Simulation summary

1. Hf<sub>3</sub>S<sub>5</sub>Se (P3m1, trigonal): PET-OMat-S+D3(BJ) (machine-learned potential) lowest optical phonon at the zone centre (negative if imaginary) 22.97 cm⁻¹
2. TaV<sub>2</sub>MoSi<sub>4</sub> (Pmmm, orthorhombic), at 4 GPa: PBEsol calculated band gap 0.0 eV
3. WMoP2Cl2 (P-6m2): rev-vdW-DF2 energy of formation -0.1 eV/atom
4. elemental iron (Fe) (Fm-3m, cubic): PBE (remark: doubtful) volume 10 Å³/atom; vs lab value: volume 11.58 Å³/atom (diffraction)
5. HfZr<sub>3</sub>O<sub>8</sub> (P-4m2, tetragonal), uniaxially strained by -2.4% along [001]: HSE06@PBE calculated band gap 5.9 eV
6. YSc<sub>2</sub>Al<sub>3</sub>N<sub>6</sub> (C2/m, monoclinic): PBEsol mean electron mass 0.35 m_e
7. PbHgF3 (R3c): BLYP calculated band gap 0.0 eV
8. K<sub>3</sub>CaNi<sub>2</sub>F<sub>9</sub> (P4/mmm, tetragonal): r2SCAN largest spin moment on one atom 1.780 μB
9. MgFeF<sub>4</sub> (Cmmm, orthorhombic), uniaxially strained by -2.25% along [001]: PBEsol calculated band gap 0.0 eV
10. CdZn2S3 (P3m1), +2.4% biaxial strain in the (0001) plane, other dimensions held: PBE energy relative to the unstrained cell 9.881 meV/atom, mean in-plane stress, positive in tension 3.091 GPa
11. rutile GeO2 (P42/mnm), +1.5% uniaxial strain along [001]: LDA volume 9 Å³/atom; vs lab value: unstrained GeO2 (P42/mnm): volume 9.22 Å³/atom (diffraction)
12. WSSe (R3m, rhombohedral): GFN1-xTB (tight binding) volume 18 Å³/atom